Ga2AlPBi2 (Imm2, No. 44) | DFT (r2SCAN) (remark: metallic, and in good metals electrons carry most of the heat; the lattice part leaves out scattering by electrons, so may be too high) | lowest q = 0 optical phonon frequency ν_opt (minus sign if imaginary) 36.76 1/cm | average lattice thermal conductivity at 300 K 9.941 W m-1 K-1 | Tr(κL)/3 at 300 K with zero isotopic mass variance 9.985 W m-1 K-1
Sc2InGaN4 (R-3m) | DFT-PBEsol | mass density 6.183 g cm⁻³ | mean nearest-neighbour distance 2.216 Å | a-axis length 3.182 Å | c lattice constant 30.36 Å | average nearest-neighbor distance at the 6-coordinate Ga site 2.181 Å
Ta8Pd (I4/mmm) | PET-MAD-S 1.6 (machine-learned potential) (remark: without LO-TO splitting) | highest phonon wavenumber at q = 0 (without LO–TO splitting) 163 1/cm
Fe2Pd3Cu (P4/mmm, No. 123) | DFT-PBEsol | shear sound speed (polycrystalline) 2.681 km/s | Debye temperature from elastic wave velocities 379.0 K
LaPtAs (I41md, No. 109), -1.5% biaxial strain in the (110) plane | DFT-PBEsol | calculated electronic band gap 0.0 eV
Cd4HgSeTe4 (R3m, No. 160) | WC (remark: doubtful: the gap is so narrow that the bands may be crossed or inverted) | calculated min. direct gap 0.135 eV
InGa4Al2As7 (R3m) | hybrid DFT (HSE06) | calculated min. direct gap 1.164 eV
Mo2Ga (I4/mmm) | HISS | near-Fermi-level density of states (DOS, window half-width ≈ 0.2 eV) 0.584 states/eV per atom | Fermi velocity averaged over the Fermi surface 5.211 10⁵ m/s
YCu5As (P4/mmm, No. 123) | LDA (VWN) | near-Fermi-level density of states (DOS, window half-width ≈ 0.2 eV) 0.440 states/eV per atom
Ag2CdGeS3Se (Cm, No. 8) | DFT (r2SCAN) | lowest q = 0 optical phonon frequency ν_opt (minus sign if imaginary) 32.03 1/cm
PtAg2CuAl4 (P3m1, No. 156) | MS2 | near-Fermi-level density of states (DOS, window half-width ≈ 0.2 eV) 0.182 states/eV per atom
CsZnInBr5Cl (P1, No. 1) | DFT (LDA) (remark: doubtful: it includes the strain energy of another functional's geometry) | formation energy -1.3 eV per atom
Li2HfWO6 (R-3) | DFT (r2SCAN) | mass density 7.307 g cm⁻³ | mean nearest-neighbour distance 1.945 Å | a-axis length 5.129 Å | c lattice constant 14.13 Å | average nearest-neighbor distance at the 3-coordinate Li site 1.977 Å
Mg2CdZnO4 (P4mm, No. 99), -3% biaxial strain in the (001) plane | DFT-PBEsol | strain energy Es 8.473 meV atom⁻¹ | mean in-plane normal stress in the tension-positive convention -3.300 GPa
TiTaW2Mo4 (R-3m, No. 166) | MS-PBEl (remark: doubtful: it includes the strain energy of another functional's geometry) | formation energy -0.1 eV per atom
Ti2CuGe (P4/mmm, No. 123), -0.5% biaxial strain in the (001) plane | optB88-vdW | near-Fermi-level density of states (DOS, window half-width ≈ 0.2 eV) 1.007 states/eV per atom | Fermi velocity averaged over the Fermi surface 2.595 10⁵ m/s | strain energy Es 0.261 meV atom⁻¹ | mean in-plane normal stress in the tension-positive convention -0.512 GPa
GaAl2PAs2 (I-4m2, No. 119) | DFT (LDA) | GH 44.23 GPa | VRH Young's modulus 112.2 GPa | second-order elastic constant C11 149.1 GPa | second-order elastic constant C12 33.70 GPa | second-order elastic constant C13 60.61 GPa
Sc2InAlGa2N6 (Pm) | SevenNet-l3i5 (machine-learned potential) | GH 69.23 GPa | VRH Young's modulus 178.6 GPa | highest Γ-point phonon frequency of the simulation cell 648.4 1/cm | mixing enthalpy with respect to Pm Sc2InGa3N6 and Pm Sc2InAl3N6 2.802 meV atom⁻¹ | VRH Poisson's ratio 0.290 | isotropic aggregate VP 6.341 km/s
InAlGa2P2Bi2 (Amm2, No. 38) | DFT (r2SCAN) | mass density 5.830 g cm⁻³ | mean nearest-neighbour distance 2.524 Å | a-axis length 4.242 Å | b-axis length 8.412 Å | c lattice constant 12.15 Å | average bond length from Ga to its 4 closest atoms 2.575 Å
MgTi5 (P-6m2), at 5 GPa | HSE03 | volume 17 Å³ per atom
Hf5Zn (P4/mmm, No. 123) | PET-OMat-S (machine-learned potential) | volume 21 Å³ per atom
CsRbNa2Zr2O6 (Amm2) | DFT-PBEsol | Debye temperature from elastic wave velocities 263.4 K
Nb2Pd (I4/mcm) | WC | near-Fermi-level density of states (DOS, window half-width ≈ 0.2 eV) 1.118 states/eV per atom
Ti2CrH2 (I4/mmm, No. 139) | DFT (r2SCAN) | volume 10 Å³ per atom
YAgAl (P-62m), on the lattice of YCuAl | LAK | calculated electronic band gap 0.0 eV
rhombohedral BiFeO3 (R3c), -3% biaxial strain in the (0001) plane | DFT-PBEsol | maximum site-projected spin moment 3.459 μ_B | strain energy Es 21.82 meV atom⁻¹ | mean in-plane normal stress in the tension-positive convention -9.825 GPa; vs experimental value: unstrained BiFeO3 (rhombohedrally distorted perovskite, R3c): ordered moment 4.11 μB (single crystal, for Fe)
HfZr4Ga (P4/mmm, No. 123) | PET-MAD-S 1.6 (machine-learned potential) | bulk modulus B0 83 GPa
LaYGa2Si2 (P-3m1, No. 164), on the lattice of LaYGa2Al2 | HSEsol | near-Fermi-level density of states (DOS, window half-width ≈ 0.2 eV) 0.211 states/eV per atom
OsAsSe (P21/c, No. 14) | PET-MAD-S 1.6 (machine-learned potential) | volume 18 Å³ per atom
Cu4Zn2Sn2Se7S (P1, No. 1), at 4.5 GPa | TASK | calculated min. direct gap 0.527 eV
rutile MoO2 (P42/mnm) | SCAN | volume 11 Å³ per atom; vs experimental value: volume 11.02 Å³/atom (diffraction)
Mo4Si3Ge (C2/m, No. 12) | PET-MAD-S 1.6 (machine-learned potential) | formation energy -0.1 eV per atom